| Crystal | Symmetry | Case | Method | V/N [Å^3/atom] | experiment |
|---|---|---|---|---|---|
| AlGaP2 | R3m, no. 160 | - | DFT (PBE) | 21 | - |
| RuTiSi2 | Pmn2_1, no. 31 | - | DFT (PBEsol) | 14 | - |
| WMoO6 | P4mm, no. 99 | -0.8% biaxial strain parallel to (001) | SevenNet-0 (machine-learned potential) | 14 | - |
| TaNbC2 | P4/mmm, no. 123 | - | DFT (LDA) | 11 | - |
| TiZr6HfN8 | P2/m, no. 10 | ε_[010] = -1.5%, uniaxial | DFT (r2SCAN) | 12 | - |
| W3Ti2 | C2/m, no. 12 | - | MACE-MPA-0 (machine-learned potential) | 16 | - |
| Co3Fe | Pm-3m, no. 221 | - | AM05 | 11 | - |
| delafossite CuScO2 | R-3m, no. 166 | ε_[0001] = +1.2%, uniaxial | DFT (PBE) | 13 | unstrained CuScO2 (R-3m): volume = 12.75 Å³/atom (diffraction) |